PBEsol run on InGa2AlP4 [P-4m2, tetragonal] finished: unit-cell edge length a = 3.924 Å, unit-cell parameter c = 11.14 Å, theoretical density = 3.922 g cm⁻³, nearest-neighbor distance averaged over all atoms = 2.388 Å
revTPSS run on PtTe2 [P-3m1, trigonal] finished: atomic volume = 24.7 A^3/atom [experimental value: volume = 24.43 Å³/atom (diffraction)]
PBEsol run on Cu, +2.25% biaxial strain in the (001) plane, other dimensions held finished: nearest-neighbor distance averaged over all atoms = 2.548 Å, minimum first-shell distance around Cu = 2.548 Å, maximum distance from Cu to its first-shell neighbors = 2.576 Å
PBEsol run on ZnO, at 8 GPa finished: K0 = 182 GPa [experimental value: ZnO (hexagonal, P63mc) at ambient pressure: bulk modulus = 143 GPa (293 K, polycrystal average from single-crystal data)]
PET-MAD-S 1.6 (machine-learned potential) run on GaSb, +2% biaxial strain in the (001) plane finished: atomic volume = 29.5 A^3/atom
PBEsol run on Sn2SiO4 [Fd-3m, cubic] finished: atomic volume = 13.7 A^3/atom
LDA (VWN) run on HfNiGe [F-43m], -1.2% biaxial strain in the (001) plane (remark: doubtful) finished: me* = 0.63 m₀
EAM (force field) run on WTa2Pt [P4/mmm, tetragonal] (remark: doubtful: it relaxed to a cell whose proportions differ from the given one's by over 8%) finished: atomic volume = 17.2 A^3/atom
LDA run on TiAg2Al [P4mm, tetragonal] finished: formation enthalpy = -0.18 eV per atom
PBEsol run on SiGe3O8 [Immm] finished: formation enthalpy = -2.03 eV per atom
PBE run on CsCl-type NiAl finished: DOS near EF (about ±0.2 eV) = 0.420 states/eV per atom, average vF = 6.999 10⁵ m/s
LAK run on niggliite (PtSn) finished: DOS near EF (about ±0.2 eV) = 0.356 states/eV per atom, average vF = 10.07 10⁵ m/s
PBEsol run on PbS [Fm-3m, cubic], on the lattice of PbSe finished: K0 = 38 GPa [experimental value: unstrained PbS (galena, Fm-3m): bulk modulus = 52.88 GPa (298 K)]
PBEsol run on WMoCGe [P3m1, trigonal] (remark: without LO-TO splitting) finished: highest Γ-point phonon frequency = 596 1/cm
PET-OMat-S (machine-learned potential) run on NaInO2 [R-3m, rhombohedral], +0.5% uniaxial strain along [0001] finished: κl,avg (300 K) = 8.009 W/(m·K), κ_lat ⊥ c at 300 K = 10.32 W/(m·K), c-axis lattice thermal conductivity at 300 K = 3.390 W/(m·K), orientation-averaged phonon thermal conductivity at 300 K for isotopically pure material = 8.016 W/(m·K)
PBEsol run on LaOCl [P4/nmm, tetragonal], at 4.5 GPa finished: volumetric strain = -4.836 %
PBE run on AgCuIn [F-43m, cubic] finished: calculated bandgap energy = 0.00 eV
SevenNet-0 (machine-learned potential) run on MgCaO2 [R-3m] finished: formation enthalpy = -2.77 eV per atom
PBE+D3 run on berndtite (SnS2) [P-3m1, trigonal], -2% biaxial strain in the (0001) plane (remark: doubtful) finished: hole effective mass mh* harmonically averaged over directions = 1.328 m₀
PBEsol run on W [Im-3m] finished: DOS near EF (about ±0.4 eV) = 0.456 states/eV per atom, Voigt–Reuss–Hill shear modulus = 145.9 GPa, aggregate Young's modulus Y (VRH) = 381.3 GPa, elastic constant C11 = 538.8 GPa, elastic constant C12 = 223.6 GPa, elastic constant C44 = 138.6 GPa [experimental value: shear modulus = 150 GPa (approximate), Young's modulus = 411 GPa (fiber), C11 = 500 GPa (single crystal, 298 K), C12 = 198 GPa (bcc), C44 = 160.72 GPa (bcc, single crystal, 300 K, adiabatic)]
TPSS run on zincblende SiC finished: calculated direct gap Eg,dir = 4.618 eV [experimental value: smallest direct gap = 6.0 eV (3C, 298 K)]
PBEsol run on cubic ZnIn2S4, on the lattice of CdIn2S4 finished: calculated direct gap Eg,dir = 0.921 eV [experimental value: unstrained ZnIn2S4 (hexagonal, P63mc): band gap = 2.4 eV (powder, UV-vis diffuse reflectance)]
PBEsol run on PbMgSe2 [R-3m, rhombohedral] finished: elastic constant C33 = 96.76 GPa, elastic constant C44 = 39.91 GPa, Hill-averaged Poisson ratio = 0.279, polycrystalline P-wave velocity = 3.882 km/s, transverse sound velocity vt of the polycrystalline aggregate = 2.150 km/s, θD from the mean sound velocity = 246.0 K
PBEsol run on wurtzite MgTe (remark: without LO-TO splitting) finished: highest Γ-point phonon frequency = 261 1/cm
LDA run on Hf3VN4 [P4/mmm] finished: DOS near EF (about ±0.2 eV) = 0.506 states/eV per atom, spin polarization near the Fermi level = 3.80 %
r2SCAN run on AgAl3 [I4/mmm, tetragonal] finished: DOS near EF (about ±0.2 eV) = 0.310 states/eV per atom, average vF = 13.97 10⁵ m/s
EAM (force field) run on WMo2Pt [P4/mmm, tetragonal] finished: atomic volume = 16.8 A^3/atom
PET-OMAD-S (machine-learned potential) run on CuAu-ordered InGaSb2 finished: K0 = 42 GPa
r2SCAN run on Ba2NBr [R-3m], on the lattice of Ba2NCl finished: nearest-neighbor distance averaged over all atoms = 2.913 Å, Br-site bond length averaged over the 6 nearest neighbours = 3.358 Å
PBE run on PdTe2 [P-3m1] finished: DOS near EF (about ±0.2 eV) = 0.491 states/eV per atom, average vF = 6.340 10⁵ m/s
GW (G0W0 from PBE) run on AlB2P2As [I-4m2, tetragonal], +1.5% uniaxial strain along [001], other dimensions held finished: calculated bandgap energy = 1.15 eV
PBE run on antifluorite Li2Se, at 6 GPa finished: hole effective mass mh* harmonically averaged over directions = 0.531 m₀